{"formula": "FeB-type TiSi", "sg": "Pnma", "case": "+0.5% biaxial strain in the (001) plane", "xc": "PBEsol", "cell volume per atom [Å³ per atom]": 14.6}
{"formula": "GaAl2B2Sb5", "sg": "R3m", "xc": "r2SCAN0", "cell volume per atom [Å³ per atom]": 24.2}
{"formula": "Pd2B", "sg": "Pnnm", "experiment": "volume = 12.47 Å³/atom (diffraction)", "xc": "MACE-MPA-0 (machine-learned potential)", "cell volume per atom [Å³ per atom]": 13.1}
{"formula": "Ag2GaAl2", "sg": "P-3m1", "xc": "PBEsol", "cell volume per atom [Å³ per atom]": 17.8}
{"formula": "SrCaSb", "sg": "I4/mmm", "case": "under 8 GPa pressure", "xc": "PBEsol", "cell volume per atom [Å³ per atom]": 28.3}
{"formula": "Mg2AgZn2Hg", "sg": "C2/m", "case": "(001) biaxial strain, ε = +1.5%", "xc": "HSE06", "cell volume per atom [Å³ per atom]": 19.0}
{"formula": "TaPd", "sg": "P4/nmm", "case": "(001) biaxial strain, ε = -1.5%", "xc": "HSE06", "cell volume per atom [Å³ per atom]": 16.2}
{"formula": "Ag3Pd5Ni2", "sg": "Pm", "xc": "HSE06", "remark": "doubtful", "cell volume per atom [Å³ per atom]": 15.2}
{"formula": "HfTaMo4", "sg": "Cmmm", "xc": "HSE06", "cell volume per atom [Å³ per atom]": 16.6}
{"formula": "HfZrO4", "sg": "Cmmm", "case": "at 12 GPa", "xc": "PBEsol", "cell volume per atom [Å³ per atom]": 11.9}
{"formula": "Mo4InB2P", "sg": "P-6m2", "xc": "optB88-vdW", "cell volume per atom [Å³ per atom]": 14.1}
{"formula": "Mo6Mn4CoPd", "sg": "I4/mmm", "xc": "r²SCAN", "cell volume per atom [Å³ per atom]": 13.5}